First-principles data

Formula	Space group	Case	Theory	Result	lab value
MoTeO6	#148	-	HSE06	calculated minimum direct band gap 3.39 eV; calculated band-gap energy (incl. SOC) 2.87 eV	-
Ba2TiO4	P21/c	-	HSE06	calculated minimum direct band gap 5.86 eV	-
WSc6O12	#148	-	r2SCAN	density ρ 4.98 g/cc; energy relative to the most stable decomposition products -10 meV/atom; crystal binding energy relative to isolated atoms 7.03 eV atom⁻¹	-
NaZnGaAl2P4	R3m	temperature: 300	Boltzmann equation in PET-MAD, on a structure that the potential relaxed and DFT didn't	mean lattice thermal conductivity κL at 300 K (BTE, machine learning potential) 6.49 W/(m·K); largest principal value of the lattice thermal conductivity tensor at 300 K (machine learning interatomic potential, phonon BTE) 9.19 W/(m·K); smallest eigenvalue of κ_lat (ML potential, phonon BTE, T = 300 K) 1.09 W/(m·K); ratio of maximum to minimum directional lattice thermal conductivity at 300 K from the Boltzmann transport equation with a machine learning interatomic potential 8.43; MLIP-BTE average κ_lat at 300 K with no isotope scattering 6.57 W/(m·K); mode-averaged relative phonon linewidth ⟨Γ/ω⟩ (MLFF + BTE, 300 K) 1.56 %	-
Y4SbTe3	#221	-	r²SCAN+rVV10	density ρ 6.14 g/cc; energy relative to the most stable decomposition products 14 meV/atom; crystal binding energy relative to isolated atoms 4.98 eV atom⁻¹; DOS(EF) 0.48 per eV per atom	-
FeSbO4	Cmmm	start: r²SCAN	spin-polarised G0W0 from r²SCAN (with r²SCAN+U's spin-orbit coupling added)	Eg (r²SCAN+G₀W₀+SOC) 3.02 eV; exchange splitting of the conduction band edge from G0W0 on top of r2SCAN including spin-orbit coupling 0.00 eV; position of the lowest empty d state relative to the CBM from r²SCAN-based G₀W₀ with spin-orbit coupling 0.00 eV	-
Sr2Sn	Pnma	temperature: 600, bands: hse06, carriers: electrons, doping: 19	r²SCAN's bands fitted to HSE06's (with spin-orbit coupling)	Eg of the adopted band structure in HSE06 with spin-orbit interaction 0.49 eV	-
LiK8Te	#164	-	r2SCAN	net magnetic moment μ 0.00 Bohr magnetons per atom	-
Sc2SbSe	#166	spin-orbit: if heavy	the Boltzmann equation for a metal (r²SCAN, scaled by Ziman's formula, with PBEsol's spin-orbit correction)	phonon-limited electrical resistivity at 77 K from the Ziman formula 4.69 micro-ohm cm	-
Mn5Zn6Ge3N14	#143	-	r2SCAN	formation energy -0.27 eV atom⁻¹	-
Tl2Ba2Bi2Mg11F34	P-1	-	r2SCAN	K0 60 GPa	-
Hf3ON3	#217	-	r²SCANh	density ρ 10.70 g/cc; energy relative to the most stable decomposition products 114 meV/atom	-
Ni2AsO4Cl	#141	-	r2SCAN	maximum local magnetic moment 1.59 Bohr magnetons; magnetization 0.00 T; E(lowest non-FM order) − E(FM) -26 meV per magnetic atom	-
antifluorite dimagnesium stannide	-	-	r²SCAN+rVV10	average volume per atom 25.5 Å3/atom	volume = 25.73 Å³/atom (diffraction)
Zr5TiN6	C2/m	-	r2SCAN	α²F-weighted log-average phonon energy from r2SCAN 27.5 meV; defect-free London length λL 35 nm; coherence length ξ of the defect-free superconductor calculated with the r2SCAN functional 42 nm; spread of SC gap Δ(k) over the FS, r2SCAN 37 %; r2SCAN product λ⟨ω²⟩ of EPC constant and mean square phonon frequency 1160 meV²	-
BeCd4Se5	#82	-	AMSET without the carriers' screening of phonons (r²SCAN's bands fitted to HSE06's, with spin-orbit coupling)	AMSET hole drift mobility at T = 600 K 11 cm2/V·s; maximum p-type power factor at 600 K from AMSET 8.7 μW/(cm K²); Seebeck coefficient calculated with AMSET at 600 K and a hole concentration of 10¹⁹ cm⁻³ 417 μV K⁻¹; figure of merit zT at 600 K and optimal hole doping, using an assumed value of κl 0.39; AMSET hole mobility along the second-best axis at 600 K 11 cm2/V·s; intrinsic hole–polar-phonon scattering rate at 600 K 182.4 per ps	-